compound & symmetry & system & functional & result & measured \\
\hline
PtNi2 & - & (010) film, about 11 Å thick, with Pd for the outermost Ni & PBEsol+DMFT & calculated band gap 0.0 eV & - \\
hexagonal Ir$_3$Zr$_5$ & P6$_3$/mcm & Ti$_{Zr}$ center (8-fold site), 1/20 substitution & MS-PBEl & density of states within about 0.4 eV of the Fermi level 0.858 states/eV per atom & - \\
cubic Cr$_2$Ti & Fd$\bar{3}$m & Cd$_{Ti}$ center, 1/8 substitution & DFT (PBEsol) & substitution energy 2.0 eV & - \\
Mg2Sc2MnS6 & - & (110) film, about 10 Å thick (on the ordered crystal's own axes), with O for the outermost S & r2SCAN meta-GGA & electron affinity 2.7 eV & - \\
orthorhombic Bi$_2$HfSb & Cmc2$_1$ & - & PET-OMat-S (machine-learned potential) & energy of formation -0.1 eV/atom & - \\
triclinic TaBiO$_4$ & P$\bar{1}$ & Nb$_{Bi}$ center (site 1 of 2), 1/4 substitution & r2SCAN meta-GGA & calculated widest gap near the Fermi level 2.450 eV; calculated gap between filled and empty levels 0.553 eV & undoped TaBiO4 (P-1): band gap 2.77 eV (powder, UV-visible diffuse reflectance) \\
orthorhombic WZrSi & Pnma & (100) face, 10.4 Å slab & DFT (PBEsol) & surface energy 3.3 J/m2 & - \\
orthorhombic RuMo$_5$Nb$_6$ & Immm & (001) face, 6.8 Å slab & HISS & work function 4.8 eV & - \\